compound	symmetry	case	functional	remark	mean atomic volume [Å³ per atom]	expt.
SbGaSe2Te	Cm	-	rVV10	-	28	-
Ag2PbS2Te	Imm2	-	PBEsol	-	27	-
ordered CaMgSn0.25Ge0.75	I4mm	-	HSE06	-	25	-
Hf2ZnN	P63/mmc	P = 6 GPa	LDA	-	14	-
wurtzite beryllia	P63mc	-	WC	-	7	volume 6.90 Å³/atom (diffraction)
HfSn2GeO8	Pmmm	-	PET-MAD-S 1.6 (machine-learned potential)	-	12	-
Sn2Ge5C	Cmm2	-	PBEsol	-	22	-
ordered Mg0.4Zn0.6S0.8Te0.2	R3m	biaxial ε_∥ = -1.5%, (0001) plane	r2SCAN+rVV10+SOC	-	22	-
TiPtNiZn	I-4m2	-2.25% strain applied along the [100] axis	vdW-DF-cx	-	13	-
BiInS3	P21/m	biaxial ε_∥ = -1.6%, (010) plane	PBEsol	-	24	-
ZrV5N6	P-3m1	-	GFN1-xTB (tight binding)	doubtful: it relaxed to a cell whose proportions differ from the given one's by over 8%	9	-
Ba3V2O8 (barium orthovanadate)	R-3m	-	PET-OMAD-S (machine-learned potential)	-	16	volume 15.79 Å³/atom (diffraction)